DFT results

triclinic copper metavanadate (CuV2O6) [No. 2] by HSE (remark: doubtful) → calculated widest gap near the Fermi level 3.305 eV
rhombohedral zinc silicon nitride (ZnSiN2) [No. 160], (11-20) face, 6.1 Å thick layer by GGA-PBEsol → mean distance to the nearest neighbour 1.753 Å, distance between the film's outermost nuclei 5.273 Å, shortest distance between two atoms 1.646 Å
indium(III) antimonide (InSb), (10-10) slab, ~12 Å thick by rVV10 → calculated smallest direct gap 0.492 eV
orthorhombic barium monosilicide (BaSi) [No. 63] by LDA → volume 29 Å³ per atom; vs measured: volume = 30.97 Å³/atom (diffraction)